Simulation summary

GaBr2I [P6_3/mmc] / rSCAN (remark: doubtful: it includes the strain energy of another functional's geometry) / enthalpy of formation: -0.40 eV/atom
anti-CdCl2-type Y2C, (10-10) in-plane biaxial strain of -1.5% / SCAN / computed band-gap energy: 0.00 eV [measured: unstrained Y2C (R-3m): band gap 0 eV (metallic, no gap)]
SrMnSb2 [P4/nmm], (001) in-plane biaxial strain of +0.75% / SCAN+rVV10 / volume: 27.9 A^3/atom
Pt9LiAg2 [P-3m1] / GGA-PBEsol / volume: 14.9 A^3/atom
PtCoGa [C2/m] / TM / net magnetic moment μ: 0.39 μB per atom
CaPt2GaSn [P4/nmm] / GGA-PBEsol / enthalpy of formation: -0.78 eV/atom
LaRuSi2 [Cmcm] / r²SCAN / average DOS within approximately ±0.2 eV of the Fermi level: 0.412 states/eV per atom / arithmetic mean of the Voigt and Reuss shear moduli: 72.52 GPa / E_VRH: 180.4 GPa / Poisson's ratio (Voigt–Reuss–Hill average): 0.244 / polycrystalline longitudinal elastic wave velocity vl: 5.780 km/s / transverse sound velocity vt of the polycrystalline aggregate: 3.365 km/s
ordered ScPdCuGa0.5Al0.25In0.25 [I-42m] / GGA-PBEsol / enthalpy of formation: -0.65 eV/atom
CaMgPH [R-3m] / HSE / computed minimum vertical band gap: 3.140 eV / harmonic mean of the directional hole effective masses: 0.408 mₑ
Cs5AuAs2 [R-3m] / r²SCAN / arithmetic mean of the Voigt and Reuss shear moduli: 6.04 GPa / E_VRH: 16.20 GPa / c11: 29.45 GPa / c12: 15.37 GPa / c13: 6.00 GPa
WCu5 [P-62m] / v2-sregTM / average DOS within approximately ±0.2 eV of the Fermi level: 0.399 states/eV per atom
La4PdPt3Si4 [P1], ordered, space group P1 / r²SCAN / enthalpy of formation: -1.20 eV/atom
Cu6SnWSe8 [F-43m] / BEEF-vdW (remark: doubtful: it includes the strain energy of another functional's geometry) / enthalpy of formation: -0.28 eV/atom
MnFe5PtNi [Amm2] / GAM / average DOS within approximately ±0.2 eV of the Fermi level: 0.769 states/eV per atom / degree of spin polarisation around EF: -59.30 % / highest spin moment of any atom: 3.703 μB
Ti3S4SeTe [P3m1] / TASK / computed band-gap energy: 0.00 eV
Ru3Te2 [R32] / GGA-PBEsol / average DOS within approximately ±0.2 eV of the Fermi level: 1.301 states/eV per atom
A15 Zr3Au, (110) in-plane biaxial strain of -3% / GGA-PBEsol / volume: 19.6 A^3/atom [measured: unstrained Zr3Au (Pm-3n): volume 20.64 Å³/atom (diffraction)]
Tl2Cu2ZrSe4 [C2/m], (001) in-plane biaxial strain of +1% / r²SCAN / volume: 23.9 A^3/atom
ordered In2Si1.5Ge0.5O7 [R-3m] / GGA-PBEsol / enthalpy of formation: -2.16 eV/atom
TaZrSTe3 [P3m1] / vdW-DF3-opt2 / volume: 26.0 A^3/atom
ZrTi2Si2 [P4/mbm] / PBEsol+DMFT / maximum long-time d-shell magnetic moment in the paramagnetic phase: 0.112 μB / highest instantaneous on-site magnetic moment of the d electrons: 1.633 μB / quasiparticle mass renormalization: 1.111
Hf2IrPdSi2 [Pmn2_1] / r²SCAN / ρ: 12.45 g/cc / mean nearest-neighbor separation: 2.542 Å
TaCo2Al [Fm-3m], (110) in-plane biaxial strain of -2% / GGA-PBEsol / average DOS within approximately ±0.2 eV of the Fermi level: 0.551 states/eV per atom / average electron speed at the Fermi level: 2.619 10⁵ m/s / degree of spin polarisation around EF: 3.72 % / highest spin moment of any atom: 0.917 μB / E_MAE (easy axis > 0): 0.049 meV atom⁻¹ / magnetocrystalline anisotropy energy density (positive for an easy axis): 0.636 MJ/m³ [measured: unstrained TaCo2Al (Fm-3m): ordered moment 0.75 μB (for Co)]
HfMnPt2 [P4/mmm] / SCAN+rVV10 / enthalpy of formation: -1.06 eV/atom
Al2S2Se [I4_1md] / DFT-LDA (remark: doubtful: it includes the strain energy of another functional's geometry) / enthalpy of formation: -1.08 eV/atom
WMn2Zn [P4/mmm] / r²SCAN (remark: doubtful) / volume: 14.3 A^3/atom
Cr2Rh2CoNi [Pm] / r²SCAN / average DOS within approximately ±0.2 eV of the Fermi level: 1.074 states/eV per atom
TiCuAgF8 [P3m1] / MACE-MPA-0 (machine-learned potential) / volume: 13.6 A^3/atom
Mg2In2S3Te2 [P-3m1] / HSE06+D3(BJ) / computed band-gap energy: 1.92 eV
Co4Ag3 [I4/mmm] / GGA-PBEsol / lowest q = 0 optical phonon frequency ν_opt (minus sign if imaginary): 66.00 cm-1
K5Co2S4Br [I4mm] / GGA-PBEsol (remark: doubtful) / electron effective mass m*: 2.05 mₑ
B3 MgTe, [111] axis strained uniaxially by -4.5% / TASK / median optical transition energy: 7.182 eV